## Zr2TaSbN4 [P-6m2]
PW91 results
ΔE$_f$: -0.88 eV/atom

## cubic TaWTi$_2$ [F$\bar{4}$3m]
GGA-PBEsol results
ΔE$_f$: 0.01 eV/atom

## V3N [P6322]
GGA-PBE results
remark: doubtful: it includes the strain energy of another functional's geometry
ΔE$_f$: -0.69 eV/atom

## hexagonal HfGa$_2$ [P6/mmm]
GGA-PBEsol results
ΔE$_f$: -0.36 eV/atom

## tetragonal SrSnP [P4/nmm]
RPBE+D3 results
ΔE$_f$: -0.76 eV/atom

## trigonal Pt$_2$Cu [P$\bar{3}$m1]
GGA-PBEsol results
ΔE$_f$: -0.10 eV/atom

## trigonal BeCdSSe [P3m1]
GGA-PBEsol results
ΔE$_f$: -0.58 eV/atom

## tetragonal YNi$_2$P$_2$ [I4/mmm]
LDA results
ΔE$_f$: -1.15 eV/atom

## hexagonal Au$_2$CuIn [P$\bar{6}$m2]
GGA-PBE results
remark: doubtful: it includes the strain energy of another functional's geometry
ΔE$_f$: 0.04 eV/atom

## trigonal Ru$_2$RhAl$_3$ [P$\bar{3}$m1]
GGA-PBEsol results
ΔE$_f$: -0.81 eV/atom

## tetragonal NbMo [P4/mmm], (3+3) SL
MACE-MPA-0 (machine-learned potential) results
ΔE$_f$: -0.06 eV/atom

## trigonal LaMg$_2$Ge$_2$ [P$\bar{3}$m1]
PBE+D3(BJ) results
remark: doubtful: it includes the strain energy of another functional's geometry
ΔE$_f$: -0.49 eV/atom

## rock-salt MgSe
GGA-PBEsol results
ΔE$_f$: -1.27 eV/atom
experiment: formation enthalpy = -272 kJ/mol (NaCl type (B1), 298 K)

## trigonal SrGe$_2$ [P$\bar{3}$m1]
GGA-PBEsol results
ΔE$_f$: -0.54 eV/atom

## tetragonal B$_2$NP [P$\bar{4}$m2]
PET-MAD-S 1.6 (machine-learned potential) results
ΔE$_f$: -0.34 eV/atom

## orthorhombic ordered Sc$_{0.25}$Ga$_{0.5}$Al$_{0.25}$N [Cmmm]
MACE-MPA-0 (machine-learned potential) results
ΔE$_f$: -0.78 eV/atom

## trigonal Pd$_2$In$_3$ [P$\bar{3}$m1]
GGA-PBEsol results
ΔE$_f$: -0.50 eV/atom
experiment: formation enthalpy = -276.1 kJ/mol (powder, 320 K, tin solution calorimetry)

## tetragonal MoSiC$_2$ [P$\bar{4}$m2]
r²SCAN+SOC results
remark: doubtful: it includes the strain energy of another functional's geometry
ΔE$_f$: 0.20 eV/atom

## Ti$_2$CSn MAX phase [P6$_3$/mmc]
PET-OMat-S (machine-learned potential) results
ΔE$_f$: -0.76 eV/atom

## hexagonal TaP [P$\bar{6}$m2]
PET-OMat-S (machine-learned potential) results
ΔE$_f$: -0.92 eV/atom

## rhombohedral HfNbC$_2$ [R$\bar{3}$m]
LDA results
remark: doubtful: it includes the strain energy of another functional's geometry
ΔE$_f$: -0.86 eV/atom

## tetragonal KCuTe [P4/nmm]
PET-OMAD-S (machine-learned potential) results
ΔE$_f$: -0.50 eV/atom

## 2H-ZnS, starting prototype: wurtzite
GGA-PBE results
ΔE$_f$: -0.82 eV/atom
experiment: ZnS (zinc blende, F-43m): formation enthalpy = -203 kJ/mol (298 K)

## cubic CaSiF6 [Fm-3m, cubic]
LDA results
ΔE$_f$: -3.81 eV/atom
experiment: CaSiF6 (tetragonal): formation enthalpy = -2824 kJ/mol (298.15 K)

## tetragonal TaRuCo$_2$ [P4/mmm]
optB88-vdW results
ΔE$_f$: -0.24 eV/atom

## cubic Mg$_3$PbS$_4$ [Pm$\bar{3}$m]
LDA results
ΔE$_f$: -1.21 eV/atom

## TiTaNb2N4 [P4mm]
PET-OMat-S (machine-learned potential) results
ΔE$_f$: -1.16 eV/atom

## tetragonal Ag$_2$CuAl [I$\bar{4}$m2]
SevenNet-l3i5 (machine-learned potential) results
ΔE$_f$: -0.06 eV/atom

## rhombohedral BeHgS$_2$ [R3m]
GGA-PBEsol results
ΔE$_f$: -0.50 eV/atom

## HfRuN [P3m1]
GGA-PBEsol results
ΔE$_f$: -0.56 eV/atom

## tetragonal PdPtGe [I$\bar{4}$m2]
rVV10 results
ΔE$_f$: -0.36 eV/atom

## tetragonal TiSe$_2$ [I4$_1$/amd]
TPSS results
remark: doubtful: it includes the strain energy of another functional's geometry
ΔE$_f$: -0.98 eV/atom